First-principles data

Compound & Space group & Method & Remark & Volume [Å³/atom] & experimental value \\
\hline
wulfenite (lead molybdate) & - & r2SCAN, at 300 K with vibrations & - & 15.2 & volume 14.90 Å³/atom (diffraction) \\
α-titanium & - & optB86b-vdW & - & 16.9 & volume 17.66 Å³/atom (diffraction) \\
Cs2Hg6S7 & P42nm & vdW-DF2 & - & 31.6 & volume 27.62 Å³/atom (215 K, diffraction) \\
HgBaSe$_{2}$ & Pmc2$_{1}$, no. 26 & LAK & - & 33.4 & volume 30.76 Å³/atom (153 K, diffraction) \\
pyrite-type manganese ditelluride & - & SCAN & - & 27.2 & volume 27.89 Å³/atom (diffraction) \\
Ce$_{6}$Si$_{4}$S$_{17}$ & P$\bar{1}$, no. 2 & r2SCAN+rVV10 & - & 23.4 & volume 23.41 Å³/atom (diffraction) \\
monoclinic Al$_{13}$Fe$_{4}$ & - & RPBE & - & 14.7 & - \\
KIn(TeO3)2 & Pnma & rev-vdW-DF2 & - & 16.0 & volume 16.01 Å³/atom (298 K, diffraction) \\
calcium carbide (CaC$_{2}$) & I4/mmm, no. 139 & PBE+D3 & - & 15.6 & CaC2 (P-1): volume 16.32 Å³/atom (diffraction) \\
thallium(III) oxide (Tl$_{2}$O$_{3}$) & Ia$\bar{3}$, no. 206 & r2SCANh & - & 14.7 & volume 14.62 Å³/atom (diffraction) \\
rhombohedral indium monoselenide & - & AM05 & it relaxed far from the starting structure & 46.1 & - \\
orpiment (arsenic trisulfide) & - & optB88-vdW & - & 23.8 & volume 23.38 Å³/atom (diffraction) \\
lithium zinc nitride (LiZnN) & F$\bar{4}$3m, no. 216 & rev-vdW-DF2 & - & 9.8 & volume 9.67 Å³/atom (diffraction) \\
Sr2Bi2O5 & Pnma & PBEsol & - & 18.6 & - \\
Ba$_{4}$B$_{11}$O$_{20}$F & Cmc2$_{1}$, no. 36 & rVV10 & - & 12.3 & volume 12.04 Å³/atom (296 K, diffraction) \\
potassium nonahydridorhenate (K$_{2}$ReH$_{9}$) & P$\bar{6}$2m, no. 189 & B3LYP & - & 12.7 & volume 12.23 Å³/atom (diffraction) \\